* rhombohedral ordered Mg0.25Hg0.75S [R3m], +3% biaxial strain in the (11-20) plane: r²SCAN elastic strain energy 11.93 meV/atom, half-trace of the in-plane stress tensor (compression negative) 2.569 GPa
* RbLuTe2 [P63/mmc]: HSE06 elastic stiffness coefficient c33 53.03 GPa, elastic stiffness coefficient c44 17.60 GPa, Poisson's ratio νH in the Hill approximation 0.247, longitudinal acoustic velocity (polycrystalline average) 3.019 km/s, shear sound speed (polycrystalline) 1.751 km/s, ΘD (elastic) 174.5 K
* CdRuNi2C [P4/mmm]: MACE-MPA-0 (machine-learned potential) heat of formation 0.13 eV atom⁻¹
* tetragonal Zn2Ag3F7 [I4/mmm], at 16 GPa: HSE06 photon energy at which the absorption coefficient reaches 10 μm⁻¹ 6.125 eV, power reflection coefficient at 589 nm 5.793 %, refractive index at a wavelength of 589 nm 1.634, imaginary refractive index (589 nm) 0.000, refractive index at a wavelength of 193 nm 1.867, imaginary refractive index (193 nm) 0.245
* Cu2In3Bi2 [C2/m], on the lattice of Cu2In3Sn2: r²SCAN average DOS within approximately ±0.2 eV of the Fermi level 0.335 states/eV per atom
* rhombohedral PdSrH6 [R-3m]: PBEsol lowest optical-branch frequency at the BZ center (negative for an imaginary mode) 93.30 1/cm, average electronic part of the relative permittivity 5.958, photon energy at which the absorption coefficient reaches 10 μm⁻¹ 2.336 eV, power reflection coefficient at 589 nm 27.43 %, refractive index at a wavelength of 589 nm 3.200, imaginary refractive index (589 nm) 0.017
* tetragonal Al2Pd5Mg [I4/mmm]: HSE06 average DOS within approximately ±0.2 eV of the Fermi level 0.280 states/eV per atom
* NiAs-type CrS [P63/mmc], on the lattice of NbS: PBEsol average DOS within approximately ±0.2 eV of the Fermi level 0.857 states/eV per atom, average Fermi velocity 3.236 10⁵ m/s, spin polarisation of the electronic states near the Fermi level -14.43 %, largest on-site spin moment 2.900 Bohr magnetons [measured: unstrained CrS (C2/c): ordered moment = 3.4 μB (for Cr, 77 K)]
* BaSn2Te3 [P-3m1], -1.2% uniaxial strain along [0001]: HSE06 theoretical energy band gap 0.96 eV
* monoclinic Ta5MgO12 [C2], on the lattice of MgV5O12: HSE06 (remark: doubtful: a missing or small moment may come from starting with too little spin, or none) theoretical energy band gap 0.00 eV
* Pd6Cu2B [Fm-3m], +1% biaxial strain in the (001) plane: MACE-MPA-0 (machine-learned potential) volume 14.2 Å³/atom
* cubic AuScCa2S6 [Fm-3m], on the lattice of Ba2ScAuS6: r²SCAN average DOS within approximately ±0.2 eV of the Fermi level 0.588 states/eV per atom
* Sr2CaRuO6 [I4/m], -2.4% biaxial strain in the (001) plane: LDA average DOS within approximately ±0.2 eV of the Fermi level 0.430 states/eV per atom, spin polarisation of the electronic states near the Fermi level 50.82 %, largest on-site spin moment 0.882 Bohr magnetons, elastic strain energy 10.81 meV/atom, half-trace of the in-plane stress tensor (compression negative) -5.997 GPa
* rhombohedral Ni5PdTe6Se2 [R3m], +1% biaxial strain in the (0001) plane: r²SCAN lattice constant a 7.503 angstrom, c 18.42 angstrom, mass per unit volume 7.342 g/cm3, average distance from each atom to its closest neighbor 2.473 angstrom, distance from nickel to the closest atom in its first coordination shell 2.339 angstrom, maximum distance from Ni to its first-shell neighbors 2.595 angstrom
* trigonal Zn3Mg3S2Se4 [P3m1]: TASK electron band mass 0.24 m_0
* γ-SeO2 [Pmc21], -3% biaxial strain in the (001) plane: HSEsol theoretical smallest direct gap 5.379 eV
* cubic AuTiF6 [Fm-3m], on the lattice of HfAuF6: SOGGA average DOS within approximately ±0.2 eV of the Fermi level 0.707 states/eV per atom
* monoclinic HgSn2Pb3Te6 [C2/m]: HSE06 volume 32.6 Å³/atom
* rhombohedral Co3Ge2S2 [R-3m]: PBEsol heat of formation -0.37 eV atom⁻¹
* cubic Co3RhC [Pm-3m], on the lattice of RhCo3N: HSE06 average DOS within approximately ±0.2 eV of the Fermi level 0.267 states/eV per atom, spin polarisation of the electronic states near the Fermi level -36.28 %, largest on-site spin moment 2.019 Bohr magnetons
* orthorhombic MoCa2SrN4 [Pmn21]: N12 (remark: doubtful) hole conductivity effective mass (directional harmonic mean) 1.774 m_0
* orthorhombic NiPt2Pd3Fe2 [Amm2]: MS-B86bl average DOS within approximately ±0.2 eV of the Fermi level 0.871 states/eV per atom, spin polarisation of the electronic states near the Fermi level -41.07 %, largest on-site spin moment 3.119 Bohr magnetons
* orthorhombic FeCr5 [Cmmm]: PBEsol volume 11.1 Å³/atom
* RhAl3 [P63/mmc]: rSCAN power reflection coefficient at 589 nm 44.16 %, refractive index at a wavelength of 589 nm 3.760, imaginary refractive index (589 nm) 2.068, refractive index at a wavelength of 193 nm 1.897, imaginary refractive index (193 nm) 2.840
* Na2RbAsF6 [Fm-3m]: PBEsol power reflection coefficient at 589 nm 5.460 %, refractive index at a wavelength of 589 nm 1.610, imaginary refractive index (589 nm) 0.000, refractive index at a wavelength of 193 nm 1.460, imaginary refractive index (193 nm) 0.205
* double perovskite RuLa2LiO6, +2% uniaxial strain along [100]: r²SCAN lattice constant a 5.656 angstrom, unit-cell parameter b 5.599 angstrom, c 9.633 angstrom, mass per unit volume 6.484 g/cm3, average distance from each atom to its closest neighbor 2.058 angstrom, distance from ruthenium to the closest atom in its first coordination shell 1.952 angstrom [measured: RuLa2LiO6 (P21/c): a = 5.553, b = 5.601 Å (295 K, powder X-ray diffraction, on the paper's own axes)]
* tetragonal ZnAuY4 [P4/mmm], -1.2% biaxial strain in the (001) plane: PBEsol theoretical energy band gap 0.00 eV
* Mg4Zn3O7 [R-3m], at 4 GPa: LAK hole conductivity effective mass (directional harmonic mean) 1.286 m_0
* cubic ZnNi4Sc [F-43m]: PBEsol mass per unit volume 7.748 g/cm3, average distance from each atom to its closest neighbor 2.482 angstrom, lattice constant a 6.663 angstrom, average Zn-site bond length (16 nearest neighbors) 2.792 angstrom
* cubic AlAgPtRu [F-43m]: r²SCAN lattice constant a 6.245 angstrom, mass per unit volume 11.75 g/cm3, average distance from each atom to its closest neighbor 2.704 angstrom
* trigonal InGeTe3 [P-31m], -0.5% biaxial strain in the (0001) plane: N12-SX theoretical smallest direct gap 1.221 eV
* tetragonal Cu2SrS2 [I4/mmm]: PBEsol elastic stiffness coefficient c13 53.48 GPa, elastic stiffness coefficient c33 136.3 GPa, elastic stiffness coefficient c44 19.62 GPa, Poisson's ratio νH in the Hill approximation 0.331, longitudinal acoustic velocity (polycrystalline average) 4.758 km/s, shear sound speed (polycrystalline) 2.393 km/s